{"formula": "Al3Cu2Ni2(001)", "sg": "#12", "case": "thickness t = 5.9 Å", "xc": "MACE-MPA-0 (machine-learned potential)", "specific surface energy [J m-2]": 1.69}
{"formula": "KH2OBr3", "sg": "#7", "case": "neutral Br vacancy (V_Br) (site 3 of 3), supercell size: 28 atoms", "xc": "HSE06@PBE", "computed occupied-unoccupied gap [eV]": 2.026, "cell spin magnetic moment [μ_B]": 1, "maximum atom-resolved spin moment [μ_B]": 0.323}
{"formula": "GaInSe2", "sg": "#160", "xc": "LDA", "atomic volume [Å³/atom]": 25.9}
{"formula": "Cu2BaAs2(100)", "sg": "#139", "case": "thickness t = 6.3 Å", "xc": "PBEsol", "mean nearest-neighbour distance [Å]": 2.538, "z_max − z_min of the slab's atomic positions [Å]": 4.523, "minimum distance between any two atoms [Å]": 2.315}
{"formula": "InCuAuLi", "sg": "#216", "case": "neutral antisite In on the Au sublattice (In_Au), supercell size: 32 atoms", "xc": "PBE+D4", "average DOS within approximately ±0.4 eV of the Fermi level [states/eV per atom]": 0.265}
{"formula": "PdNiSi2", "sg": "Pmm2", "case": "(110) surface, 6.8 Å film", "xc": "r2SCAN", "mean nearest-neighbour distance [Å]": 2.351, "z_max − z_min of the slab's atomic positions [Å]": 4.705, "minimum distance between any two atoms [Å]": 2.305}
{"formula": "TiHfN(100)", "sg": "#31", "case": "thickness t = 4.7 Å", "xc": "PBE+rVV10L", "average DOS within approximately ±0.2 eV of the Fermi level [states/eV per atom]": 1.020}
{"formula": "PtHfSi(001)", "sg": "#62", "case": "thickness t = 11.2 Å", "xc": "vdW-DF2", "work function [eV]": 3.99}
{"formula": "NbZrTi2O8", "sg": "#21", "xc": "SevenNet-l3i5 (machine-learned potential)", "Debye characteristic temperature from elastic data [K]": 385.8}
{"formula": "HfTiCN", "sg": "#160", "case": "neutral antisite C on the N sublattice (C_N), 28-atom cell, chemical potentials of the pure elements", "xc": "MS2", "remark": "doubtful: it includes the strain energy of another functional's geometry", "ΔEf [eV]": 1.81}
{"formula": "Co6TiGe6(10-11)", "sg": "#191", "case": "thickness t = 11.4 Å", "xc": "PBE", "specific surface energy [J m-2]": 1.50}
{"formula": "AuCu3-type In3Y(111)", "sg": "#221", "case": "thickness t = 10.5 Å", "xc": "WC", "remark": "doubtful: it includes the strain energy of another functional's geometry", "specific surface energy [J m-2]": 0.81}
{"formula": "Al4P3As", "sg": "Cm", "case": "(010) surface, 3.9 Å film", "xc": "HSE06", "computed bandgap energy [eV]": 2.90}
{"formula": "α-PbO2-type TiO2", "case": "neutral interstitial Li (Li_i), Ti-rich environment, 24 atoms per supercell", "xc": "PW91", "remark": "doubtful: it includes the strain energy of another functional's geometry", "ΔEf [eV]": -0.74}
{"formula": "stishovite (SiO2)", "case": "(100) surface, thickness t = 6.3 Å", "xc": "HSEsol", "computed smallest direct gap [eV]": 6.600, "measured": "bulk SiO2 (P42/mnm): optical gap 8.75 eV (single crystal, 290 K, optical absorption threshold)"}
{"formula": "InGaN2(10-10)", "sg": "#166", "case": "thickness t = 5.4 Å", "xc": "LDA", "work function [eV]": 4.82}
{"formula": "Sc4COCl4", "case": "neutral Cl vacancy (V_Cl) (site 1 of 2) in a sheet, supercell size: 20 atoms", "xc": "PW91", "remark": "doubtful", "work function [eV]": 3.79}
{"formula": "LaYO3", "sg": "P-3m1", "case": "(11-20) surface, 5.7 Å film", "xc": "MACE-MPA-0 (machine-learned potential)", "specific surface energy [J m-2]": 1.17}
{"formula": "AuLi3", "sg": "#225", "case": "neutral Au vacancy (V_Au), Au-rich environment, 32 atoms per supercell", "xc": "MACE-MPA-0 (machine-learned potential)", "ΔEf [eV]": 1.90}
{"formula": "Pd5Pt3Ge4Si4", "sg": "Cm", "xc": "PBE", "ρ [g/cm3]": 9.886, "mean nearest-neighbour distance [Å]": 2.479, "lattice parameter along the a axis [Å]": 11.60, "lattice parameter b [Å]": 7.159, "unit-cell edge length c [Å]": 8.452, "conventional unit-cell parameter β [degrees]": 133.3}
{"formula": "CuBiOTe", "sg": "P4/nmm", "case": "neutral Te-on-Bi antisite, 32-atom cell", "xc": "SCAN", "average DOS within approximately ±0.4 eV of the Fermi level [states/eV per atom]": 0.177}
{"formula": "2H-SiC", "sg": "P63mc", "case": "(11-20) surface, 9.2 Å film, hydrogen-capped", "xc": "r2SCAN+D4", "remark": "doubtful: it includes the strain energy of another functional's geometry", "excess energy per unit surface area vs. the bulk and free H2 molecules [J m-2]": 0.159}
{"formula": "Sn2CuAu(10-10)", "sg": "#164", "case": "thickness t = 3.7 Å", "xc": "PBEsol", "specific surface energy [J m-2]": 0.71}
{"formula": "AlCrMo(110)", "sg": "#107", "case": "thickness t = 8.7 Å", "xc": "PBEsol", "remark": "doubtful", "average DOS within approximately ±0.2 eV of the Fermi level [states/eV per atom]": 0.795}